Simulation summary

PBE run on InSc2N3 [C2/m], C2/m order with 50% unlike pairs finished: atomic volume = 12 A^3/atom
CHGNet 0.3.0 (machine-learned potential) run on B-Nb2O5 [C2/c], +2% uniaxial strain along [010] finished: atomic volume = 13 A^3/atom [experimental value: unstrained Nb2O5 (C2/c): volume = 11.91 Å³/atom (diffraction)]
LDA run on ordered Al1.5Ga0.5O3 [R3] finished: atomic volume = 9 A^3/atom
SevenNet-l3i5 (machine-learned potential) run on Zr2Sr3O7 [I4/mmm] finished: atomic volume = 15 A^3/atom
LDA run on GeSc2Te4 [Cccm] finished: atomic volume = 27 A^3/atom
r²SCAN run on HgTa3 [Pm-3m] finished: atomic volume = 18 A^3/atom
rev-vdW-DF2 run on trigonal Se [P3221] finished: atomic volume = 26 A^3/atom [experimental value: volume = 27.10 Å³/atom (diffraction)]
r²SCAN run on InGaAl2N4 [P-4m2] finished: atomic volume = 12 A^3/atom
PET-OMat-S (machine-learned potential) run on CuMgN [F-43m] finished: atomic volume = 11 A^3/atom
r²SCAN run on AgCuCs6O2 [P-6m2], -0.5% biaxial strain in the (0001) plane finished: atomic volume = 40 A^3/atom
r²SCAN run on B2NP [P3m1] finished: atomic volume = 9 A^3/atom
PET-MAD-S 1.6 (machine-learned potential) run on LiAg3Pd2H4 [Amm2] finished: atomic volume = 11 A^3/atom
PET-OMAD-S (machine-learned potential) run on Hf3NbO8 [Pmm2], -2.25% uniaxial strain along [001] finished: atomic volume = 11 A^3/atom
PET-OMAD-S (machine-learned potential) run on Sc2PbB2O7 [R32] finished: atomic volume = 17 A^3/atom
PBE+U run on TaCr3Na2O8 [R-3m] finished: atomic volume = 12 A^3/atom
SevenNet-0 (machine-learned potential) run on FeB-type TiSi, at 5 GPa finished: atomic volume = 14 A^3/atom